Ru6AlSi in P4/mmm | r²SCAN+rVV10 | mean atomic volume: 13 Å³ per atom
GaAlSe₅ in I4̄, at 2 GPa | MS0 | mean atomic volume: 24 Å³ per atom
CaAu2Si2 in I4/mmm | hybrid DFT (HSE06) | mean atomic volume: 19 Å³ per atom; vs lab value: volume 18.70 Å³/atom (diffraction)
Sn₂Ca in P3̄m1, +1.5% uniaxial strain along [11-20] | hybrid DFT (HSE06) | mean atomic volume: 31 Å³ per atom
ZnBaTe₂O₇ in Ama2, at 7.5 GPa | hybrid DFT (HSE06) | mean atomic volume: 13 Å³ per atom; vs lab value: ZnBaTe2O7 (Ama2) at ambient pressure: volume 14.12 Å³/atom (296 K, diffraction)
HfAu5Al4 in P4/mmm | DFT (r2SCAN) | mean atomic volume: 17 Å³ per atom
L12 InPt₃ in Pm3̄m, +2.4% uniaxial strain along [001] | r²SCAN+SOC | mean atomic volume: 16 Å³ per atom; vs lab value: unstrained InPt3 (Pm-3m): volume 15.86 Å³/atom (diffraction)
BiSbAlS4Cl in Cm | DFT (LDA) | mean atomic volume: 21 Å³ per atom
Ba4SbAs in P4/mmm | DFT (LDA) | mean atomic volume: 40 Å³ per atom
Al₄GaPdSc in P4/mmm | revTPSS | mean atomic volume: 17 Å³ per atom
B20 NiSi in P2₁3, -2.4% uniaxial strain along [111] | PET-OMat-S (machine-learned potential) | mean atomic volume: 11 Å³ per atom; vs lab value: unstrained NiSi (Pnma): volume 12.15 Å³/atom (diffraction)
Pb₅SSe₂Te₂ in R3̄m | PET-OMat-S (machine-learned potential) | mean atomic volume: 31 Å³ per atom